Simulation summary

orthorhombic RbO2Cl (space group Cmcm), -1% (001) biaxial strain
functional: hybrid DFT (HSE06)
calculated direct band gap: 4.743 eV

monoclinic Be2HgZnTe4 (space group Cm)
functional: hybrid DFT (HSE06)
calculated direct band gap: 1.980 eV

orthorhombic BeZn3S2Se2 (space group Amm2)
functional: DFT (LDA)
calculated direct band gap: 2.030 eV

tetragonal ordered Sc0.5Al0.5N (space group P4/nmm)
functional: WC
calculated direct band gap: 0.195 eV

monoclinic BaSrScNbO6 (space group Cm), +0.5% (001) biaxial strain
functional: evGW@r2SCAN
calculated direct band gap: 5.277 eV

rhombohedral Ba2SrV2O8 (space group R-3m)
functional: hybrid DFT (HSE06)
calculated direct band gap: 5.563 eV

Rb2H2Te (space group C2/c), +0.8% biaxial strain in the (100) plane
functional: hybrid DFT (HSE06)
calculated direct band gap: 3.960 eV

tetragonal Li4OCl2 (space group I4/mmm)
functional: DD-r2SCANH
calculated direct band gap: 9.126 eV

ZnSnF6 (space group R-3)
functional: hybrid DFT (HSE06)
calculated direct band gap: 6.361 eV

rhombohedral K2FBr (space group R-3m)
functional: hybrid DFT (HSE06)
calculated direct band gap: 5.314 eV

rhombohedral lead hafnate (space group R3m), -2.25% (0001) biaxial strain
functional: EV93
calculated direct band gap: 3.485 eV
observed: unstrained PbHfO3 (perovskite, Pbam): band gap 3.4 eV (optical measurement)

cubic gallium antimonide
functional: M06-SX
calculated direct band gap: 1.051 eV
observed: band gap 0.72 eV (cubic, 300 K)